DFT results

cubic TiSiO4 [F-43m] by PBEsol+U (remark: doubtful) -> hole mass (harmonic mean over directions) 1.654 m_e
half-Heusler ScPtSb by rev-vdW-DF2 -> hole mass (harmonic mean over directions) 0.206 m_e, shear modulus (Hill average) 54.10 GPa, Young's modulus (Hill average) 140.8 GPa, elastic constant C11 177.2 GPa, elastic constant C12 88.73 GPa
WSeO6 [P4mm] by DFT-r2SCAN (remark: doubtful) -> hole mass (harmonic mean over directions) 1.459 m_e
monoclinic In4Ga4P5As3 [Cm] by PBE+D3(BJ) -> hole mass (harmonic mean over directions) 0.106 m_e
GeSi3O8 [Immm] by DFT-PBEsol -> hole mass (harmonic mean over directions) 1.269 m_e
tetragonal TlGaS2 [I4/mcm] by DFT (LDA) -> hole mass (harmonic mean over directions) 0.738 m_e
monoclinic ZnN4H8Br2 [C2/m] by DFT-PBEsol -> hole mass (harmonic mean over directions) 1.700 m_e
BiSbSeTe2, two-dimensional crystal by DFT-PBEsol -> hole mass (harmonic mean over directions) 0.313 m_e
rhombohedral La2FeAlO6 [R-3], ε = +2.4% along [1-100], all other strain components zero by DFT-PBEsol (remark: doubtful) -> hole mass (harmonic mean over directions) 2.041 m_e
ScNbO4 [P-4m2] by DFT-PBE -> hole mass (harmonic mean over directions) 1.439 m_e
Bi2FeAlO6 [R3] by SCAN (remark: doubtful) -> hole mass (harmonic mean over directions) 1.954 m_e
SiGe3O8 [Immm], at 1.5 GPa by DFT-PBEsol -> hole mass (harmonic mean over directions) 1.265 m_e
monoclinic GaAlO3 [Cm] by DFT-PBE -> hole mass (harmonic mean over directions) 3.711 m_e
tetragonal Sc2AsPO8 [I-4m2], under uniaxial strain of +2% in the [100] direction by DFT-r2SCAN -> hole mass (harmonic mean over directions) 3.147 m_e
CuPt-ordered Ga2PAs, +1.5% (0001) biaxial strain by GLLB-SC -> hole mass (harmonic mean over directions) 0.141 m_e
In3Al2GaSe4Te2, two-dimensional crystal, uniaxial ε = +3% along the shortest lattice translation by PBE+D4 (remark: doubtful) -> hole mass (harmonic mean over directions) 3.710 m_e
Cd6SSe2Te3 [Cm] by revPBE+D3 -> hole mass (harmonic mean over directions) 0.169 m_e
2H-WSe2 [P63/mmc], -1% uniaxial strain along [1-100] by PBE+D3(BJ) -> hole mass (harmonic mean over directions) 0.851 m_e, energy relative to the unstrained cell 1.251 meV/atom, uniaxial stress, positive in tension -1.984 GPa [observed: WSe2 (2H (Bernal-stacked) bilayer, P63/mmc): hole mass = 0.38 m_e (few layers, 2 layers, scanning SET compressibility)]
monoclinic Zn4S3Te [Cm], (001) plane strained biaxially by -3%, remaining dimensions unchanged by DFT-PBEsol (remark: doubtful) -> hole mass (harmonic mean over directions) 0.334 m_e
rock-salt RbBr by DFT (LDA) -> hole mass (harmonic mean over directions) 1.305 m_e
SnCdO2 [P4mm] by PBE+D3(BJ) -> hole mass (harmonic mean over directions) 0.686 m_e
Al4TeSe2S, sheet by DFT-PBEsol -> hole mass (harmonic mean over directions) 0.233 m_e
tetragonal PbSnZr2O6 [P4/mmm] by optB88-vdW (remark: doubtful) -> hole mass (harmonic mean over directions) 0.451 m_e
tetragonal ZrGeO4 [P4/nbm] by DFT-PBEsol (remark: doubtful) -> hole mass (harmonic mean over directions) 2.416 m_e, shear modulus (Hill average) 67.87 GPa, Young's modulus (Hill average) 185.8 GPa, Poisson's ratio (Hill average) 0.369, longitudinal speed of sound in a polycrystal 7.291 km/s, transverse speed of sound in a polycrystal 3.322 km/s